DFT results

| Formula | Space group | Case | experiment | Method | Remark | Result |
|---|---|---|---|---|---|---|
| YPb | Cmcm | - | - | HSE06 | without LO-TO splitting | highest zone-center phonon frequency 156 cm-1 |
| AgIn2 | P4/mmm | - | - | LAK | doubtful | mean Fermi velocity 10.47 10⁵ m/s |
| ZrPtPd2 | Cmcm | - | - | MACE-MPA-0 (machine-learned potential) | without LO-TO splitting | highest zone-center phonon frequency 189 cm-1 |
| Zr2Si | I4/mcm | - | volume 19.29 Å³/atom (diffraction) | optB86b-vdW | - | volume 19.2 Å³/atom |
| ordered In0.2Ga0.2Al0.6N | R3m | (0001) biaxial strain, ε∥ = +3%, ε⊥ = 0 | - | mBJ | - | calculated smallest direct gap 2.133 eV |
| Mg6Ga2N | Fm-3m | - | - | PBEsol | without LO-TO splitting | highest zone-center phonon frequency 481 cm-1 |
| YNiZn4 | R3m | at the lattice parameters of YPdZn4 | - | r2SCAN | - | mean distance to the nearest neighbour 2.722 Å; mean distance from the Ni site to its 6 nearest neighbours 2.623 Å |
| CsCl-type VRu | - | +1% equibiaxial strain in (110) | unstrained VRu (CsCl type, Pm-3m): band gap 0 eV (a metal, no gap) | MS1 | - | calculated band gap 0.00 eV |
| NiCu2In4 | R-3m | at the lattice parameters of NiAu2In4 | - | MS1 | - | density of states within about 0.2 eV of the Fermi level 0.452 states/eV per atom |
| ordered SrZn2In0.5Ga0.5Ge | Amm2 | - | - | PBEsol | - | lowest optical phonon at the zone centre (negative if imaginary) 54.84 cm⁻¹ |
| YBiO2I2 | P4mm | - | - | r²SCAN+D3(BJ) | - | volume 24.1 Å³/atom |
| Al2Cu | Pmmm | - | Al2Cu (Al2Cu type, I4/mcm): band gap 0 eV (a metal, no gap) | HSE06 | - | calculated band gap 0.00 eV |